Simulation summary

HSE predicts that half-Heusler FeTiTe has a calculated least direct gap of 2.63 eV.
r²SCAN predicts that monoclinic AgGaSiO5 in C2/c has a formation energy of -1.79 eV per atom.
In experiments on Ca2SiO4 (P21/c), the volume is 14.02 Å³/atom (298 K, diffraction). r²SCAN predicts that orthorhombic Ca2SiO4 in P212121 has a volume of 12.5 Å³ per atom.
r2SCAN+U predicts that triclinic Ti3SiO6 in P-1 has a density of 3.83 g/cm³ and an energy above competing phases of 60 meV/atom.
r2SCAN+rVV10 gives monoclinic Cr2RuSb6 in P21/c a volume of 22.2 Å³ per atom.
r²SCAN predicts that orthorhombic Lu2ZnO4 in Pmc21 has a density of 8.48 g/cm³, an energy above competing phases of 82 meV/atom and a cohesive energy of 6.21 eV/atom.
r2SCAN+U gives monoclinic LaTi3O6 in C2/m a density of 4.63 g/cm³ and an energy above competing phases of 74 meV/atom.
r²SCAN gives tetragonal Sr2MgMn2P2O2 in I-4m2 a formation energy of -1.69 eV per atom.
r2SCAN+rVV10 gives trigonal MnNb2S4 in P-3m1 a bulk modulus of 68 GPa.
r²SCAN predicts that tetragonal PtSe in P42/mmc has a bulk modulus of 118 GPa.
r2SCAN+rVV10 gives the (001) facet of tetragonal Ag2MgSnSe4 in I-42m an ionization energy of 5.40 eV.
r2SCAN+rVV10 gives orthorhombic Ru2IrO7 in Pnma a formation energy of -1.04 eV per atom.